Simulation summary

Task: estimate the r2SCAN+U result for Na₂CuAuO₄ (space group P2/m).
Answer: volume 12.5 Å^3/atom

Task: estimate the DFT (r2SCAN) result for ordered In₀.₅Ga₀.₅N (space group I4̄2d).
Answer: E_f -0.34 eV per atom

Experiment gives ZnAs2 (monoclinic, P21/c) a band gap of 1.05 eV (exciton optical spectroscopy). Experiment gives ZnAs2 (orthorhombic) a density of 5.08 g/cm³.
Q: What does hybrid DFT (HSE06) give for ZnAs₂ (space group I4₁22)?
A: The theoretical minimum direct energy gap is 1.49 eV, the ρ_calc is 5.50 g/cm^3 and the decomposition energy ΔEd (compound minus competing phases) is 74 meV per atom.

Q: What does r2SCAN, for the best-conducting or the mean polarisation give for Rb₃O (space group P6₃/mcm)?
A: The photon energy at which the imaginary part of the interband dielectric function reaches 1 (highest-conductivity polarization or polarization average) is 1.48 eV and the energy of the lowest-lying plasmon mode for the most conducting or the mean polarization is 1.32 eV.